Calculated properties

[DFT-HSE06] SiGe in P-4m2, No. 115, substitutional C impurity at the Ge site (C_{Ge}) (next to 2 Ge and 2 Si), 1 in 32: a-axis length = 3.901 Å, unit cell dimension c = 11.03 Å, average nearest-neighbor distance at the 4-coordinate dopant site = 2.044 Å, relative change in volume per atom = -2.038 %
[DFT-r2SCAN] Pd2AuBi4 in R-3m, No. 166: a-axis length = 4.592 Å, unit cell dimension c = 28.84 Å, volumetric mass density = 11.78 g/cm3, ⟨d_NN⟩ = 2.850 Å, shortest interatomic distance = 2.789 Å
[HSE06+D3] ZrSn3Se8 in P2/m, No. 10: a-axis length = 9.072 Å, b-axis length = 3.797 Å, unit cell dimension c = 9.286 Å, volumetric mass density = 5.607 g/cm3, ⟨d_NN⟩ = 2.686 Å, ∠(a, c) of the conventional cell = 92.34 °
[DFT-HSE06] 2H-CuAlO2 in P63/mmc, Na substituting for Cu, 5.56% Na: a-axis length = 2.858 Å, unit cell dimension c = 11.33 Å, average nearest-neighbor distance at the 2-coordinate dopant site = 2.019 Å, relative change in volume per atom = 0.595 %
[DFT-r2SCAN] Pt2Ag3 in P2/m: a-axis length = 6.966 Å, b-axis length = 2.803 Å, unit cell dimension c = 8.684 Å
[DFT-r2SCAN] Pd4AuAl in C2/m, No. 12: a-axis length = 9.331 Å, b-axis length = 8.488 Å, unit cell dimension c = 4.709 Å
[DFT-r2SCAN] La3Pt2NiIn3 in P31m, No. 157: a-axis length = 7.688 Å, unit cell dimension c = 4.124 Å
[DFT-r2SCAN] orthorhombic La2CuO4, substitutional Co impurity at the Cu site (Co_{Cu}), 1 in 4: a-axis length = 5.348 Å, b-axis length = 13.03 Å, unit cell dimension c = 5.491 Å, average nearest-neighbor distance at the 4-coordinate dopant site = 1.938 Å, relative change in volume per atom = 0.363 %
[DFT-r2SCAN] La2Pt4Ga3Al in P-4m2: a-axis length = 4.306 Å, unit cell dimension c = 10.51 Å
[DFT-r2SCAN] La3Cu2Al3 in P21/m, No. 11, substitutional Zn impurity at the Al site (Zn_{Al}) (9-fold site), 1 in 12: a-axis length = 4.643 Å, b-axis length = 15.23 Å, unit cell dimension c = 5.686 Å, average nearest-neighbor distance at the 2-coordinate dopant site = 2.571 Å, relative change in volume per atom = -0.252 %
[DFT-r2SCAN] K3N in P63/mcm: a-axis length = 7.747 Å, unit cell dimension c = 7.212 Å [experimental value: a = 7.798, c = 7.592 Å (diffraction)]
[DFT-PBEsol] Cu3Au-type TiPt3, substitutional Gd impurity at the Ti site (Gd_{Ti}), 1 in 8: a-axis length = 3.923 Å, average nearest-neighbor distance at the 12-coordinate dopant site = 2.852 Å, relative change in volume per atom = 1.807 %
[DFT-r2SCAN] Mg2AlBiO6 in R3, No. 146, substitutional Ti impurity at the Al site (Ti_{Al}), 1 in 4: a-axis length = 5.189 Å, unit cell dimension c = 13.90 Å, average nearest-neighbor distance at the 6-coordinate dopant site = 1.979 Å, relative change in volume per atom = 2.050 %
[DFT-r2SCAN] epsilon-Ti2N: a-axis length = 4.943 Å, unit cell dimension c = 3.028 Å, volumetric mass density = 4.926 g/cm3, ⟨d_NN⟩ = 2.075 Å, avg. distance from Ti to its 3 NNs = 2.076 Å [experimental value: a = 4.94, c = 3.03 Å (ε, tetragonal), density 4.91 g/cm³ (X-ray density)]
[DFT-r2SCAN] AgAlS2 in P3m1, No. 156, substitutional Te impurity at the Ag site (Te_{Ag}), 1 in 9: a-axis length = 3.528 Å, unit cell dimension c = 7.005 Å, average nearest-neighbor distance at the 4-coordinate dopant site = 2.923 Å, relative change in volume per atom = 2.903 %
[DFT-r2SCAN] CaNiGa6 in P4/mmm, No. 123, substitutional In impurity at the Ga site (In_{Ga}) (9-fold site), 1 in 24: a-axis length = 4.206 Å, unit cell dimension c = 8.101 Å, average nearest-neighbor distance at the 9-coordinate dopant site = 2.806 Å, relative change in volume per atom = 1.523 %